Calculated properties

BN (boron nitride) [Fmm2], (010)-plane biaxial strain: -3.6%, cell clamped out of plane | rev-vdW-DF2 | calculated min. direct gap: 4.770 eV; vs measured: BN (hexagonal (h-BN), P63/mmc): smallest direct gap = 6.45 eV (film, doped, 300 K, photocurrent excitation spectroscopy)
CaTiMoO6 [P312] | B3LYP | calculated min. direct gap: 4.475 eV
CsLiPb₂Cl₆ [P4/mmm] | HSE06@PBE | calculated min. direct gap: 2.955 eV
Ga₆AsN₅ [P31m], (0001)-plane biaxial strain: +1.6%, cell clamped out of plane | DFT (PBE) | calculated min. direct gap: 0.683 eV
Si₂AsP, two-dimensional structure, under an in-plane biaxial strain of -1% | GLLB-SC | calculated min. direct gap: 2.972 eV
InS (indium monosulfide) [P6₃/mmc] | r²SCAN+D3(BJ) | calculated min. direct gap: 1.191 eV; vs measured: InS (β, orthorhombic): smallest direct gap = 2.58 eV
HfSSe [P3m1] | PBE+D3(BJ) | calculated min. direct gap: 1.567 eV
As2Se3, sheet | r²SCAN+D3(BJ) | calculated min. direct gap: 1.056 eV
Zn₂InAl₃O₈ [Cm], +1% strain applied along the [100] axis | HSE06@PBE | calculated min. direct gap: 3.896 eV
Zr₃Si₃N₈ [C2] | HSE06@PBE | calculated min. direct gap: 2.851 eV
Pb₂ZrTiO₆ (PZT 50/50) [I4mm] | mBJ | calculated min. direct gap: 3.514 eV
In₂GaAlO₆ [Cm], +0.8% strain applied along the [010] axis | HSE06@PBE | calculated min. direct gap: 3.245 eV
InAl2N3 [Cm], +3% biaxial strain in the (010) plane | PBE0@PBE | calculated min. direct gap: 2.968 eV
Pb₃HfTi₂O₉ [P4/mmm] | PBE0 | calculated min. direct gap: 3.764 eV
InGa₃P₃As [Cm], (001)-plane biaxial strain: -3%, cell clamped out of plane | HSE06@PBE | calculated min. direct gap: 1.926 eV
K₂TeBr₆ (potassium hexabromotellurate) [Fm3̄m], at p = 2 GPa | DFT (LDA) | calculated min. direct gap: 1.900 eV